[HSE06] monoclinic MgB₂O₄ (magnesium metaborate) (C2/c): calculated minimum vertical gap between the valence and conduction bands = 8.99 eV, calculated E_g (with SOC) = 8.75 eV
[r2SCAN] trigonal SrPtPoO₆ (P312): calculated minimum vertical gap between the valence and conduction bands = 1.68 eV, calculated E_g (with SOC) = 1.25 eV
[HSE06] cubic InVF₆ (Fm3̄m): calculated minimum vertical gap between the valence and conduction bands = 3.77 eV
[r2SCAN+rVV10] triclinic C₃₀H₂₈S₂ (P1̄): calculated minimum vertical gap between the valence and conduction bands = 2.31 eV
[GW (G₀W₀@r2SCAN)] xenotime-type scandium arsenate: calculated minimum vertical gap between the valence and conduction bands = 6.88 eV, quasi-particle pole strength at the valence band top = 0.77, Z(CBM) = 0.82, calculated E_g (with SOC) = 6.88 eV, calculated smallest direct gap including spin–orbit coupling (SOC) = 6.88 eV
[HSE06] trigonal RbPa(PO₄)₂ (P3̄): calculated minimum vertical gap between the valence and conduction bands = 4.50 eV, calculated E_g (with SOC) = 4.33 eV, calculated smallest direct gap including spin–orbit coupling (SOC) = 4.33 eV
[HSE06] cubic K₂NaFeCl₆ (Fm3̄m): calculated minimum vertical gap between the valence and conduction bands = 3.05 eV
[HSE06] hexagonal LaPuH₂Cl₄ (P6̄m2): calculated minimum vertical gap between the valence and conduction bands = 3.44 eV
[r2SCAN+rVV10] trigonal LiAgPuBr₆ (P3̄1c): calculated minimum vertical gap between the valence and conduction bands = 0.59 eV, calculated E_g (with SOC) = 0.68 eV
[HSE06] Ba2CrZrO6 (I4/mmm): calculated minimum vertical gap between the valence and conduction bands = 1.79 eV
[HSE06] monoclinic SrFe₄Am₃O₁₂ (Pm): calculated minimum vertical gap between the valence and conduction bands = 0.68 eV
[HSE06] tetragonal HgBeS₂ (P4̄m2): calculated minimum vertical gap between the valence and conduction bands = 2.08 eV, calculated E_g (with SOC) = 2.08 eV, calculated smallest direct gap including spin–orbit coupling (SOC) = 2.08 eV
[HSE06] orthorhombic Pt₃V₂S₈ (Pbam): calculated minimum vertical gap between the valence and conduction bands = 0.97 eV, calculated E_g (with SOC) = 0.76 eV, calculated smallest direct gap including spin–orbit coupling (SOC) = 0.97 eV
[HSE06] tetragonal Sr₃Ti₂O₅F₄ (I4/mmm): calculated minimum vertical gap between the valence and conduction bands = 3.79 eV, calculated E_g (with SOC) = 3.09 eV [experimental value: band gap 3.51 eV (powder, 295 K, diffuse reflectance)]
[HSE06] monoclinic Tl₂PbHgO₂ (P2₁/m): calculated minimum vertical gap between the valence and conduction bands = 0.68 eV, calculated E_g (with SOC) = 0.46 eV, calculated smallest direct gap including spin–orbit coupling (SOC) = 0.60 eV
[HSE06] rhombohedral KNa₂RuCl₆ (R3): calculated minimum vertical gap between the valence and conduction bands = 2.19 eV
[HSE06] Cs3MnF7 (P4/mbm): calculated minimum vertical gap between the valence and conduction bands = 4.04 eV
[HSE06] rhombohedral Tl₂PbCr₂O₈ (R3̄m): calculated minimum vertical gap between the valence and conduction bands = 3.32 eV, calculated E_g (with SOC) = 2.91 eV, calculated smallest direct gap including spin–orbit coupling (SOC) = 3.10 eV
[HSE06] BaHoIO6 (P312) (remark: 4f levels left out): calculated minimum vertical gap between the valence and conduction bands = 4.13 eV, calculated E_g (with SOC) = 4.12 eV, calculated smallest direct gap including spin–orbit coupling (SOC) = 4.12 eV
[HSE06] InSiS3 (P-31m): calculated minimum vertical gap between the valence and conduction bands = 2.93 eV, calculated E_g (with SOC) = 2.12 eV
[r2SCAN+U+rVV10] orthorhombic Tl₂VI₂Br₄ (Immm): calculated minimum vertical gap between the valence and conduction bands = 0.47 eV, calculated E_g (with SOC) = 0.44 eV
[HSE06] rhombohedral Sc₃O₃(PO₄) (R3m): calculated minimum vertical gap between the valence and conduction bands = 6.90 eV, calculated E_g (with SOC) = 6.63 eV
[HSE06] monoclinic KNa₂HfF₈ (P2/m): calculated minimum vertical gap between the valence and conduction bands = 4.23 eV, calculated E_g (with SOC) = 4.23 eV
[HSE06] monoclinic Ba₂TaVS₆ (C2/m): calculated minimum vertical gap between the valence and conduction bands = 1.32 eV, calculated E_g (with SOC) = 1.31 eV